Compound & Symmetry & Case & lab value & Theory & Remark & Result \\
\hline
BaHfN2 & I-42d & - & - & DFT-PBEsol & - & volume per atom 18.7 Å³ per atom \\
tetragonal YZnSn$_{2}$ intermetallic & P4/nmm & - & - & HISS & without LO-TO splitting & ω$_{max}$(Γ) 187 1/cm \\
tetragonal CuScSiTe$_{4}$ & I$\bar{4}$ & - & - & DFT-PBEsol & - & m$_{e}$* 1.04 mₑ \\
orthorhombic Cu$_{3}$TaS$_{2}$Te$_{2}$ & Cmm2 & uniaxial strain ε = +1.5% along [010] & - & HISS+SOC & - & calculated VBM–CBM gap 2.04 eV \\
Pb4Mg3Se2Te5 & R3m & - & - & PET-MAD-S 1.6+D3(BJ) (machine-learned potential) & without LO-TO splitting & ω$_{max}$(Γ) 274 1/cm \\
rhombohedral MnWF$_{6}$ (manganese tungsten fluoride) & R$\bar{3}$ & - & - & DFT (LDA) & - & electronic density of states near the Fermi level (within about 0.2 eV) 0.810 states/eV per atom; spin polarization near E$_{F}$ -100 %; max. atomic spin moment m$_{s}$ 4.435 μ_B \\
orthorhombic Mn$_{2}$N (dimanganese nitride) & Pnnm & - & - & DFT-PBEsol & - & lowest zone-center optical phonon frequency (negative if imaginary) 145.5 1/cm \\
La2AlSi & Amm2 & - & - & DFT (r2SCAN) & without LO-TO splitting & ω$_{max}$(Γ) 326 1/cm \\
Heusler ZrPd$_{2}$In & - & - & - & WC & - & electronic density of states near the Fermi level (within about 0.2 eV) 0.692 states/eV per atom; average v$_{F}$ 3.931 10⁵ m/s \\
cubic Cr$_{3}$Si (trichromium silicide) & Pm$\bar{3}$n & - & volume 11.81 Å³/atom (diffraction) & MACE-MPA-0 (machine-learned potential) & - & volume per atom 11.4 Å³ per atom \\
antifluorite rubidium(I) oxide & Fm$\bar{3}$m & - & volume 25.52 Å³/atom (diffraction) & MACE-MPA-0 (machine-learned potential) & - & volume per atom 26.5 Å³ per atom \\
trigonal Sr$_{3}$Ga$_{3}$Ge$_{2}$SbO$_{14}$ & P321 & (0001) in-plane biaxial strain of -1.5% & - & r²SCAN+D3(BJ) & - & lowest zone-center optical phonon frequency (negative if imaginary) 46.08 1/cm; average high-frequency dielectric constant 3.270; polarization-averaged long-wavelength refractive index 1.808; double refraction (n$_{e}$ − n$_{o}$) 0.042 \\